Computed values

germanium arsenide (space group Pbam, no. 55) | HSE06 hybrid DFT | calculated minimum direct energy gap: 1.80 eV | volumetric mass density: 4.54 g cm⁻³ | energy relative to the most stable decomposition products: -14 meV per atom; vs experimental value: GeAs (monoclinic layered, C2/m): band gap = 0.8 eV (single crystal, 77 K, scanning tunnelling spectroscopy); GeAs (tetragonal high-pressure phase (distorted NaCl), quenched, I4mm): density = 6.1 g/cm³ (X-ray density)
FeMn₂O₃ (space group Cmcm, no. 63) | r2SCAN+U | calculated minimum direct energy gap: 1.15 eV
Al₂Si₂O₇ (space group P2₁/c, no. 14) | HSE06 hybrid DFT | calculated minimum direct energy gap: 7.12 eV
RhPtNaO₄ (space group Imma, no. 74) | HSE06 hybrid DFT | calculated minimum direct energy gap: 2.88 eV
ZnSi2PN5 (space group Cmc21) | HSEsol | calculated minimum direct energy gap: 4.16 eV | volumetric mass density: 3.99 g cm⁻³ | energy relative to the most stable decomposition products: 115 meV per atom
HfBe₂O₄ (space group C222, no. 21) | HSE06 hybrid DFT | calculated minimum direct energy gap: 4.52 eV | calculated Eg (with SOC): 3.98 eV
Sr₄SiBi₄ (space group P4̄3n, no. 218) | HSE06 hybrid DFT | calculated minimum direct energy gap: 0.71 eV
K11Bi5O12 (space group Cm) | HSE06 hybrid DFT | calculated minimum direct energy gap: 1.35 eV
CuHgZnInTe4 (space group I-4) | HSE06 hybrid DFT | calculated minimum direct energy gap: 0.99 eV
MoAu₂O₄ (space group C222, no. 21) | HSE06 hybrid DFT | calculated minimum direct energy gap: 0.63 eV | calculated Eg (with SOC): 0.55 eV
SnCd₃Hg₃TlAs₃Se₁₂ (space group P1, no. 1) | HSE06 hybrid DFT | calculated minimum direct energy gap: 2.37 eV
NbBa₂Li₃N₄ (space group Cc, no. 9) | HSE06 hybrid DFT | calculated minimum direct energy gap: 3.35 eV | calculated Eg (with SOC): 3.27 eV | volumetric mass density: 4.76 g cm⁻³ | energy relative to the most stable decomposition products: 3 meV per atom
BiTlS₄ (space group P4/nbm, no. 125) | HSE06 hybrid DFT | calculated minimum direct energy gap: 1.48 eV
TlSbO₂ (space group I4̄, no. 82) | r2SCAN meta-GGA | calculated minimum direct energy gap: 1.49 eV
Be3Si6H8F6 (space group C2) | HSE06 hybrid DFT | calculated minimum direct energy gap: 3.23 eV
K2NaNi3H9 (space group R-3m) | HSE06 hybrid DFT | calculated minimum direct energy gap: 2.76 eV
arsenic telluride (space group P3̄m1, no. 164) | HSE06 hybrid DFT | calculated minimum direct energy gap: 0.62 eV; vs experimental value: As2Te3 (monoclinic, C2/m): band gap = 1.0 eV (0 K)
perovskite zinc metagermanate (space group Pnma, no. 62) | HSE06 hybrid DFT | calculated minimum direct energy gap: 3.97 eV
LiNbO3-type magnesium metagermanate | HSE06 hybrid DFT | calculated minimum direct energy gap: 4.81 eV | volumetric mass density: 5.12 g cm⁻³ | energy relative to the most stable decomposition products: 87 meV per atom; vs experimental value: MgGeO3 (Pbca): optical gap = 5.68 eV (polycrystal, 295 K, diffuse reflectance); MgGeO3 (ilmenite, R-3): density = 4.97 g/cm³
mercuric chloride (space group P4₂/mnm, no. 136) | HSE06 hybrid DFT | calculated minimum direct energy gap: 4.03 eV; vs experimental value: HgCl2 (Pnma): band gap = 4.4 eV
sodium superoxide (space group C2/c, no. 15) | HSE06+D3 | calculated minimum direct energy gap: 2.53 eV | volumetric mass density: 2.37 g cm⁻³ | energy relative to the most stable decomposition products: 11 meV per atom; vs experimental value: NaO2 (Fm-3m): density = 2.2 g/cm³
Li2Al4NbVN8 (space group P21) | HSE06 hybrid DFT | calculated minimum direct energy gap: 3.05 eV
tetragonal perovskite VPbO₃ | r2SCANh | calculated minimum direct energy gap: 2.67 eV | volumetric mass density: 7.47 g cm⁻³ | energy relative to the most stable decomposition products: 3 meV per atom
SrTe (space group P63/mmc) | HSE06 hybrid DFT | calculated minimum direct energy gap: 2.92 eV; vs experimental value: SrTe (Fm-3m): smallest direct gap = 3.6 eV (optical spectroscopy)